[LDA+U] Ti2CCl2 (space group P-3m1): density of states within about 0.2 eV of the Fermi level = 0.336 states/eV per atom
[SCAN] Ni2IrMgC (space group P4/mmm, tetragonal): density of states within about 0.2 eV of the Fermi level = 0.510 states/eV per atom
[LDA] TiRuRhAl (space group Imm2): density of states within about 0.4 eV of the Fermi level = 0.165 states/eV per atom
[r²SCAN] CaRb2Cl2I2 (space group I4/mmm, tetragonal), -1% biaxial strain in the (001) plane: volume = 37.8 Å³ per atom
[r2SCAN+rVV10] WZrGeS6 (space group P3m1, trigonal) (remark: without LO-TO splitting): highest zone-center phonon frequency = 400 cm⁻¹
[r²SCAN] Rb2AuCl (space group Cmcm), +2.4% uniaxial strain along [010], other dimensions held: energy relative to the unstrained cell = 1.688 meV/atom, uniaxial stress, positive in tension = 0.588 GPa
[PET-OMAD-S (machine-learned potential)] ordered CGe0.5Si3.5 (space group Imm2, orthorhombic): shear modulus (Hill average) = 65.95 GPa, Young's modulus (Hill average) = 166.4 GPa, Poisson's ratio (Hill average) = 0.261, Vickers hardness (empirical estimate) = 9.958 GPa, longitudinal speed of sound in a polycrystal = 8.183 km/s, transverse speed of sound in a polycrystal = 4.651 km/s
[GGA-PBEsol] NaCsSe (space group P-6m2, hexagonal): bulk modulus = 18 GPa
[GGA-PBEsol] CaGa2Si2 (space group P63/mmc) (remark: doubtful): density of states within about 0.2 eV of the Fermi level = 0.400 states/eV per atom
[SevenNet-l3i5 (machine-learned potential)] SnZnHf4O2 (space group P-6m2, hexagonal): formation energy = -1.27 eV per atom
[r²SCAN] PtLi2K2O4 (space group C2/m, monoclinic), +0.5% uniaxial strain along [001]: volume = 12.1 Å³ per atom
[r2SCAN+D3(BJ)] In2B3P4As (space group R3m, rhombohedral): volume = 16.9 Å³ per atom
[r2SCAN+SOC] La2Rh3Ge (space group R-3m): formation energy = -0.88 eV per atom
[GGA-PBEsol] Pt3ZrSi2 (space group P6/mmm, hexagonal): elastic constant C33 = 390.8 GPa, elastic constant C44 = 43.83 GPa, Poisson's ratio (Hill average) = 0.377, longitudinal speed of sound in a polycrystal = 4.749 km/s, transverse speed of sound in a polycrystal = 2.111 km/s, elastic Debye temperature = 281.8 K
[GGA-PBEsol] Ag5MgSr (space group I-4m2, tetragonal), +0.75% uniaxial strain along [001] (remark: without LO-TO splitting): highest zone-center phonon frequency = 263 cm⁻¹
[HSE] IrRuMgGe (space group F-43m, cubic) (remark: without LO-TO splitting): highest zone-center phonon frequency = 356 cm⁻¹
[PET-OMAD-S+D3(BJ) (machine-learned potential)] BiSeCl (space group P6_3mc, hexagonal) (remark: without LO-TO splitting): highest zone-center phonon frequency = 217 cm⁻¹
[HISS] Ti4ZrRh (space group P4/mmm): theoretical band gap = 0.00 eV
[GGA-PBEsol] MoVSi2 (space group P2/m): density of states within about 0.2 eV of the Fermi level = 0.724 states/eV per atom, mean Fermi velocity = 4.874 10⁵ m/s, shear modulus (Hill average) = 80.90 GPa, Young's modulus (Hill average) = 213.7 GPa, Poisson's ratio (Hill average) = 0.321, longitudinal speed of sound in a polycrystal = 6.979 km/s
[PET-OMAD-S (machine-learned potential)] TiIrPt (space group P63/mmc): elastic constant C44 = 77.67 GPa, Poisson's ratio (Hill average) = 0.331, longitudinal speed of sound in a polycrystal = 4.813 km/s, transverse speed of sound in a polycrystal = 2.419 km/s, elastic Debye temperature = 330.1 K
[GGA-PBEsol] IrSr2H5 (space group I4mm, tetragonal): elastic constant C13 = 24.43 GPa, elastic constant C33 = 93.51 GPa, elastic constant C44 = 26.47 GPa, Poisson's ratio (Hill average) = 0.238, longitudinal speed of sound in a polycrystal = 3.849 km/s, transverse speed of sound in a polycrystal = 2.257 km/s
[r2SCAN+D3(BJ)-ATM] RbCsGeBr4 (space group I4mm, tetragonal), +2% biaxial strain in the (110) plane (remark: without LO-TO splitting): highest zone-center phonon frequency = 129 cm⁻¹
[SevenNet-0 (machine-learned potential)] Zr2ZnC (space group P63/mmc): shear modulus (Hill average) = 40.32 GPa, Young's modulus (Hill average) = 108.0 GPa, elastic constant C11 = 172.8 GPa, elastic constant C12 = 77.22 GPa, elastic constant C13 = 90.48 GPa, elastic constant C33 = 144.9 GPa
[r²SCAN] Cu2GeS3 (space group Imm2): formation energy = -0.43 eV per atom [lab value: Cu2GeS3 (Cc): formation enthalpy = -213.7 kJ/mol (298 K, EMF)]
[r²SCAN] In4SrBaO8 (space group Pm, monoclinic): hole mass (harmonic mean over directions) = 1.487 m_e, highest zone-centre vibration of the computed cell = 568.0 cm⁻¹, energy of mixing from BaIn2O4 and SrIn2O4 in the P21/m structure = 6.649 meV/atom
[MS0] CaLa2O4 (space group Fd-3m): formation energy = -3.37 eV per atom
[r²SCAN] Pd2Cu2Sn (space group I4mm), on the lattice of Au2Cu2Sn: density of states within about 0.2 eV of the Fermi level = 0.378 states/eV per atom
[vdW-DF-C09] InNbO2 (space group R-3m, rhombohedral), on the lattice of VInO2: density of states within about 0.2 eV of the Fermi level = 0.457 states/eV per atom, mean Fermi velocity = 4.143 10⁵ m/s
[HSE] CuWSe2 (space group P6_3mc, hexagonal): density of states within about 0.2 eV of the Fermi level = 0.286 states/eV per atom
[optB88-vdW] InGaB2N3Sb (space group Cm): density of states within about 0.2 eV of the Fermi level = 0.177 states/eV per atom
[HSE] ZnSrO2 (space group Cmcm, orthorhombic), on the lattice of BaZnO2: theoretical band gap = 3.14 eV [lab value: ZnSrO2 (Pnma): band gap = 3.95 eV (nanostructure, optical absorption edge)]
[GGA-PBEsol] Sn2ZnPb3S6 (space group C2/m, monoclinic): mean electron effective mass = 0.14 electron masses